{"formula": "nickelous oxide", "sg": "I-4m2, No. 119", "xc": "DFT-PBEsol", "remark": "not the ground state; doubtful: it relaxed to a cell whose proportions differ from the given one's by over 8%", "magnetic moment [μB/atom]": 0.00}
{"formula": "SnZr2S6", "case": "atomically thin sheet", "xc": "HSE06@PBE", "computed minimum vertical band gap [eV]": 2.104}
{"formula": "copper", "xc": "PBE+D3(BJ)", "volume [Å3/atom]": 11.4, "experiment": "volume 11.81 Å³/atom (diffraction)"}
{"formula": "CoNi3Pt8", "sg": "Pm-3m, No. 221", "xc": "SevenNet-0 (machine-learned potential)", "GH [GPa]": 21.56, "polycrystalline Young's modulus (Hill) [GPa]": 62.54, "elastic stiffness constant C11 [GPa]": 266.3, "elastic stiffness constant C12 [GPa]": 183.8, "elastic stiffness constant C44 [GPa]": 13.53, "Hill-averaged Poisson ratio": 0.451}
{"formula": "W2SSe3", "sg": "C2/m, No. 12", "case": "+1% biaxial strain in the (100) plane", "xc": "r2SCAN+D3(BJ)", "computed bandgap energy [eV]": 1.00}
{"formula": "Pd6GeSi2", "sg": "P-62m, No. 189", "xc": "DFT-PBEsol", "cell length a [Å]": 6.540, "c [Å]": 3.451, "mass density [g/cc]": 9.966, "average nearest-neighbor distance [Å]": 2.466}
{"formula": "GeSi2", "sg": "C2/c, No. 15", "case": "-3.6% biaxial strain in the (001) plane", "xc": "DFT-PBE", "remark": "doubtful", "strain energy [meV/atom]": 37.26}
{"formula": "NiMn6SnO12", "sg": "Cm, No. 8", "xc": "PBE+U", "magnetic moment [μB/atom]": 1.20}
{"formula": "cubic BAs", "sg": "F-43m", "xc": "DFT (LDA)", "remark": "without LO-TO splitting", "highest Γ-point phonon frequency [cm^-1]": 699, "experiment": "highest zone-centre phonon 697.7 cm⁻¹ (zinc blende, single crystal, Raman spectroscopy)"}
{"formula": "platinum(IV) selenide", "case": "atomically thin sheet, -2% biaxial strain in its plane", "xc": "DFT-PBE", "ionization potential (IP) [eV]": 5.56}
{"formula": "BSb", "case": "sheet", "xc": "HSE06@PBE", "CBM depth below vacuum [eV]": 4.03}
{"formula": "MgCdHF3", "sg": "Cmcm, No. 63", "case": "at 9 GPa", "xc": "PBE0@PBE", "computed bandgap energy [eV]": 7.12}
{"formula": "NaLaZr2O6", "sg": "Imm2", "case": "+2.4% biaxial strain in the (001) plane", "xc": "DFT-PBEsol", "first-shell La bond distance (max.) [Å]": 2.454, "εzz (z normal to the (001) plane) [%]": -1.823}
{"formula": "Al3B5Sb8", "sg": "P3m1", "xc": "PET-OMat-S (machine-learned potential)", "remark": "doubtful: it includes the strain energy of another functional's geometry", "E_form [eV atom⁻¹]": 0.45}
{"formula": "MnFeAs", "sg": "P-62m, No. 189", "case": "+2% biaxial strain in the (0001) plane, other dimensions held", "xc": "DFT-PBEsol", "electronic DOS in a window of about ±0.2 eV centered on the Fermi energy [states/eV per atom]": 0.635, "spin polarisation near the Fermi level [%]": -49.85, "maximum site-projected spin moment [Bohr magnetons]": 3.020, "experiment": "unstrained MnFeAs (Cu2Sb type, P4/nmm): ordered moment 3.6 μB (for Mn, M(II) site, mainly Mn)"}
{"formula": "ReSTe", "sg": "P-6m2, No. 187", "xc": "MACE-MPA-0 (machine-learned potential)", "remark": "doubtful: it includes the strain energy of another functional's geometry", "E_form [eV atom⁻¹]": 0.01}
{"formula": "Li2La2GaSi2", "sg": "Cmc21, No. 36", "xc": "PET-OMat-S (machine-learned potential)", "volume [Å3/atom]": 21.7}
{"formula": "Sn2F3I", "sg": "Cmcm, No. 63", "case": "-0.5% uniaxial strain along [100]", "xc": "DFT-PBEsol", "hole effective mass (harmonic mean over directions) [mₑ]": 0.553, "strain energy [meV/atom]": 0.142, "stress along the uniaxial loading direction (positive for tension) [GPa]": -0.334}
{"formula": "A15 Nb3Ga", "xc": "DFT-PBEsol", "electronic DOS in a window of about ±0.2 eV centered on the Fermi energy [states/eV per atom]": 1.491}
{"formula": "Ag5In4Sn", "sg": "Cm, No. 8", "case": "-1% biaxial strain in the (010) plane", "xc": "DFT (r2SCAN)", "first-shell In bond distance (max.) [Å]": 3.731, "εzz (z normal to the (010) plane) [%]": 1.323}
{"formula": "Li2NbVF6", "sg": "R3, No. 146", "xc": "DFT-PBEsol", "remark": "doubtful", "cell length a [Å]": 4.992, "c [Å]": 14.21, "mass density [g/cc]": 4.412, "average nearest-neighbor distance [Å]": 1.986, "shortest Li–neighbor distance in the first coordination shell [Å]": 1.940, "first-shell Li bond distance (max.) [Å]": 2.096}
{"formula": "IrRh2Co9", "sg": "P-62m, No. 189", "case": "+2.25% biaxial strain in the (0001) plane", "xc": "DFT (LDA)", "magnetic moment [μB/atom]": 1.31}
{"formula": "La3YO6", "sg": "R-3", "case": "-1% biaxial strain in the (0001) plane", "xc": "HSE06@PBE", "computed bandgap energy [eV]": 5.60}
{"formula": "caesium tin iodide", "sg": "Pm-3m, No. 221", "case": "on the lattice of CsSnBr3", "xc": "vdW-DF-cx", "GH [GPa]": 13.79, "polycrystalline Young's modulus (Hill) [GPa]": 37.11, "elastic stiffness constant C11 [GPa]": 91.75, "elastic stiffness constant C12 [GPa]": 14.24, "elastic stiffness constant C44 [GPa]": 5.70, "Hill-averaged Poisson ratio": 0.346}
{"formula": "cuprous tetrachloroaluminate", "sg": "P2/m, No. 10", "case": "+1.2% uniaxial strain along [100]", "xc": "PBE+D3(BJ)", "first-shell Cu bond distance (max.) [Å]": 2.626, "mean transverse strain ε_trans [%]": -0.054}
{"formula": "AlVGe2", "sg": "R3m, No. 160", "xc": "revPBE", "E_form [eV atom⁻¹]": 0.15}
{"formula": "HfNb2N3", "sg": "P-3m1, No. 164", "xc": "DFT-PBE", "remark": "doubtful: it includes the strain energy of another functional's geometry", "E_form [eV atom⁻¹]": -1.23}
{"formula": "TaNbP2", "sg": "P-6m2, No. 187", "xc": "DFT (r2SCAN)", "E_form [eV atom⁻¹]": -1.06}
{"formula": "BiSbSeTe2", "case": "atomically thin sheet, +0.8% uniaxial strain in its plane, at right angles to a shortest lattice vector", "xc": "MACE-MPA-0 (machine-learned potential)", "remark": "without LO-TO splitting", "highest Γ-point phonon frequency [cm^-1]": 191}
{"formula": "Fe5Ni3", "sg": "C222, No. 21", "xc": "SevenNet-0 (machine-learned potential)", "E_form [eV atom⁻¹]": -0.06}
{"formula": "Pb2HfTiO6", "sg": "Pmm2", "xc": "r2SCAN+rVV10", "remark": "without LO-TO splitting", "highest Γ-point phonon frequency [cm^-1]": 737}
{"formula": "Al4As3Sb", "sg": "Amm2, No. 38", "xc": "GFN1-xTB (tight binding)", "volume [Å3/atom]": 22.6}